Formula	Symmetry	Case	Theory	Theoretical smallest direct gap [eV]	measured
ordered Mg₀.₂₅Zn₀.₇₅O	P3m1	-1.2% biaxial strain in the (11-20) plane	optB88-vdW	1.392	Mg0.25Zn0.75O (alloy, P63mc): band gap 3.83 eV (film, optical absorption)
layered hexagonal aluminum nitride	-	-2.4% uniaxial strain along [0001]	GW (G0W0@PBE)	4.952	AlN (F-43m): smallest direct gap 5.93 eV (film, spectroscopic ellipsometry)
BaCaHfTiO₆	F4̄3m	-	RPBE	2.479	-
InGaAl2Se6	Cm	-	HSE06@PBE	1.397	-
ordered Cd₀.₅Zn₀.₅Se	P3m1	+0.5% uniaxial strain along [0001]	PBE+D3(BJ)	0.631	unstrained Cd0.5Zn0.5Se (alloy, F-43m): band gap 2.1 eV (experimental value quoted from Adachi's 2009 compilation)
ZrPtGe	F-43m	-	LDA (VWN)	1.855	-
YScAlN₃	C2/m	+2.4% uniaxial strain along [001], other dimensions held	PBE	1.284	-
ordered W₀.₇₅Mo₀.₂₅O₃	P4mm	at 12 GPa	LDA	0.217	-
CdHg2ZnS4	Cm	+1.5% shear strain between [010] and [100]	PBEsol	0.235	-
high cristobalite (silica)	-	-2% biaxial strain in the (110) plane	HSE06	7.077	unstrained SiO2 (P42/mnm): optical gap 8.75 eV (single crystal, 290 K, optical absorption threshold)
cubic lanthanum aluminate	-	at 9 GPa	GW (G0W0@PBE)	5.026	LaAlO3 (rhombohedral perovskite, R-3c) at ambient pressure: band gap 5.5 eV (single crystal, 300 K, VUV optical absorption)
ordered Ge₀.₁Si₀.₉	I4̄	-	GLLB-SC	1.691	-
KLaBiTaO₆	P4mm	-	HSEsol	2.805	-
cubic barium stannate	Pm3̄m	-	GW (G0W0@PBE)	1.783	smallest direct gap 3.57 eV (cubic perovskite, single crystal, 300 K, STEM-EELS)
PbHfO3	P4mm	-	PBEsol	2.579	PbHfO3 (perovskite, Pbam): band gap 3.4 eV (optical measurement)
Zn8S2Se3Te3	Pm	-4.5% biaxial strain in the (001) plane, other dimensions held	PBE0@PBE	2.017	-